Computed values

We ran DFT-r2SCAN on Ti4AgZn (space group P4/mmm, tetragonal) and found that its total magnetic moment per atom is 0.00 μB per atom.
When the InHf6N3 (2 0 -1) surface (space group P2_1/m, monoclinic) is calculated with DFT-r2SCAN, the WF is 4.12 eV.
When wurtzite-derived BeSiN2 is calculated with HSE06+D3, the mean atomic volume is 8.1 Å3/atom. When it is measured, the volume is 8.36 Å³/atom (diffraction).
We ran HSE06, as a correction to r2SCAN on the (010) surface of SrZrO3 (space group Pnma) (remark: from the mean of two faces 1.6 eV apart; about 1.6 eV more on a face of like energy) and found that its ionization energy (HSE06) is 5.85 eV and its EA (HSE06) is 0.54 eV.